Simulation summary

AlBP2 [P3m1, #156], uniaxially strained by +1.5% along [1-100]
functional: PBEsol
longitudinal speed of sound in a polycrystal: 8.742 km/s
transverse speed of sound in a polycrystal: 5.213 km/s
elastic Debye temperature: 683.0 K

zinc-blende SiGe
functional: r2SCAN
lattice constant a: 5.545 Å
density: 3.924 g/cm³
mean distance to the nearest neighbour: 2.401 Å
mean distance from Ge to its 4 nearest neighbours: 2.401 Å

zinc-blende aluminum phosphide, uniaxially strained by +1% along [111]
functional: HSE06@PBE
calculated smallest direct gap: 4.056 eV
observed: unstrained AlP (zincblende, F-43m): smallest direct gap 3.58 eV (300 K)

TiNbMoRh [F-43m, #216]
functional: r2SCAN
lowest optical phonon at the zone centre (negative if imaginary): 193.6 cm⁻¹
electron-phonon coupling constant λ: 0.277
electrons' mean free path at 300 K: 12.77 nm

MgCdSe2 [R3m, #160], cell parameters taken from MgZnSe2
functional: PET-OMAD-S (machine-learned potential)
remark: without LO-TO splitting
top optical phonon: 326 cm-1

NbVC2 [P-6m2, #187]
functional: r2SCAN
resistivity times mean free path, ρλ (in the basal plane): 10.91 10⁻¹⁶ Ω m²
resistivity times mean free path, ρλ (along c): 5.685 10⁻¹⁶ Ω m²

SnGeSe4 [I-4]
functional: LDA
energy of formation: -0.22 eV/atom

cubic boron phosphide, uniaxially strained by +1.6% along [001]
functional: r2SCAN
mean electron mass: 0.30 m_e
observed: unstrained BP (zincblende, F-43m): electron mass 0.67 m_e (300 K)

MgZnO2 [P3m1, #156], +1.5% equibiaxial strain in (0001), other strain components zero
functional: PBEsol
mean distance to the nearest neighbour: 1.992 Å
shortest distance from Mg to its first shell of neighbours: 1.987 Å
longest distance from Mg to its first shell of neighbours: 2.009 Å

Li2O [Fm-3m], +2% biaxial strain in the (001) plane
functional: PBEsol
density: 1.991 g/cm³
mean distance to the nearest neighbour: 2.008 Å
shortest distance from Li to its first shell of neighbours: 2.008 Å
longest distance from Li to its first shell of neighbours: 2.008 Å
strain normal to the (001) plane: -0.402 %
observed: unstrained Li2O (Fm-3m): density 2 g/cm³ (293 K)

Zr2Ga [I4/mcm, #140]
functional: r2SCAN
volume: 20.3 Å³/atom
observed: volume 20.39 Å³/atom (diffraction)

NaNCO [R3m], +1% biaxial strain in the (0001) plane
functional: PET-MAD-S 1.6 (machine-learned potential)
volume: 14.1 Å³/atom
observed: unstrained NaNCO (R3m): volume 13.93 Å³/atom (diffraction)